DFT results

orthorhombic Zr2SnGeO8 (Cmmm) by r2SCAN -> E_f -2.76 eV atom⁻¹
Cu2HgPbS4 (I-42m) by PBEsol -> cell volume per atom 21.6 Å^3/atom
tetragonal Cd3SnSeTe3 (P4/mmm) by PBEsol -> bulk modulus K 55 GPa
orthorhombic PbZnSnTe3 (Imm2), using the PbCdSnTe3 cell parameters by r2SCAN -> electronic density of states near the Fermi level (within about 0.2 eV) 0.096 states/eV per atom
NiAgGaAl (F-43m) by optB88-vdW -> cell volume per atom 14.5 Å^3/atom
cubic ordered Mg0.75Zn0.25Se (P-43m), pressure: 10 GPa by r2SCAN -> lowest zone-center optical phonon frequency (negative if imaginary) 52.01 1/cm, average ε∞ 4.752, mean long-wavelength refractive index 2.180, birefringence Δn (ne − no) 0.000
tetragonal K2Sr2AsP (P-4m2), using the K2Ba2AsP cell parameters by HSEsol+SOC -> computed Eg (direct) 1.422 eV
CsSnGaCl6 (P312) by MACE-MPA-0+D3(BJ) (machine-learned potential) -> E_f -1.49 eV atom⁻¹
monoclinic Na2LaBiTe4 (P2/m) by PET-OMat-S (machine-learned potential) -> Hill shear modulus 14.49 GPa, Young's modulus E in the Hill approximation 36.66 GPa, Poisson's ratio (Hill) 0.265, longitudinal wave velocity of the polycrystalline aggregate 2.885 km s⁻¹, speed of sound (shear waves, polycrystal) 1.631 km s⁻¹, θD^el 166.0 K
MgZnGeSiP4 (I-4) by PBEsol -> elastic stiffness coefficient c33 110.4 GPa, elastic stiffness coefficient c44 52.77 GPa, maximum zone-centre phonon frequency ω_max of the modelled cell 457.4 1/cm, Zn2GeSiP4–Mg2GeSiP4 mixing energy (I-4 endmembers as reference) 18.06 meV per atom, Poisson's ratio (Hill) 0.285, longitudinal wave velocity of the polycrystalline aggregate 6.411 km s⁻¹
orthorhombic TiNiAl4 (Amm2) by r2SCAN -> cell volume per atom 14.4 Å^3/atom
Hf2Sn3S10 (P-3m1) by r2SCAN+D3(BJ) -> cell volume per atom 22.7 Å^3/atom
Na4H2O2BrCl (Pm) by PBEsol -> electron band mass 0.38 m₀
tetragonal Ni4Ag4Ge (I4/mmm) by r2SCAN (remark: without LO-TO splitting) -> maximum zone-center phonon frequency (no LO-TO splitting) 222 1/cm
hexagonal Ti2TaB6 (P6/mmm) by HSE06 (remark: doubtful: it includes the strain energy of another functional's geometry) -> E_f -1.05 eV atom⁻¹
Al5P2SbAs2 (C2) by PET-MAD-S 1.6 (machine-learned potential) -> E_f -0.56 eV atom⁻¹
KBaTa2O6 (Fm-3m) by PET-OMat-S (machine-learned potential) -> longitudinal wave velocity of the polycrystalline aggregate 6.415 km s⁻¹, speed of sound (shear waves, polycrystal) 3.632 km s⁻¹, θD^el 503.9 K
pyrite-type SiAs2 (Pa-3) by LDA -> cell volume per atom 17.9 Å^3/atom [experimental value: volume = 18.21 Å³/atom (diffraction)]
rhombohedral CoIr3Sb4Te4 (R3) by SevenNet-0 (machine-learned potential) -> speed of sound (shear waves, polycrystal) 1.813 km s⁻¹, θD^el 216.0 K
trigonal Ca2YS3 (P-3m1), under uniaxial strain of +1.5% in the [0001] direction by LDA -> cell volume per atom 21.0 Å^3/atom
monoclinic Ag2Ga2S3Te (C2) by revPBE0 -> bulk modulus K 51 GPa
monoclinic ordered Cs0.75Rb1.25S (Pm) by r2SCAN -> electron band mass 0.34 m₀
monoclinic CsKScBiTe4 (P2/m) by PBEsol -> average ε∞ 9.880, mean long-wavelength refractive index 3.143
tetragonal Ir4PtAl5 (P4/mmm) by HSEsol -> computed band gap Eg 0.00 eV
Ta2Ge (I4/mmm) by r2SCAN -> lowest zone-center optical phonon frequency (negative if imaginary) 167.6 1/cm
hexagonal ordered Ti0.75Hf0.25 (P6_3/mmc) by MS-PBEl -> electronic density of states near the Fermi level (within about 0.4 eV) 1.151 states/eV per atom
monoclinic BaSnO3 (C2/m) by r2SCAN+rVV10 -> lowest zone-center optical phonon frequency (negative if imaginary) 57.46 1/cm
rhombohedral Au2InSnSb2 (R3m) by LDA -> electronic density of states near the Fermi level (within about 0.2 eV) 0.447 states/eV per atom
CsCaSbCl6 (P312) by HSE06 -> computed Eg (direct) 4.451 eV
AlIn3SbAs3 (Pm) by HSE06 -> computed Eg (direct) 0.298 eV, directionally averaged hole effective mass (harmonic mean) 0.097 m₀
MgAu2Al (P4/mmm) by PET-OMAD-S (machine-learned potential) (remark: without LO-TO splitting) -> maximum zone-center phonon frequency (no LO-TO splitting) 265 1/cm
tetragonal NaGaTe2 (I4/mcm) by HSE06 -> computed Eg (direct) 1.092 eV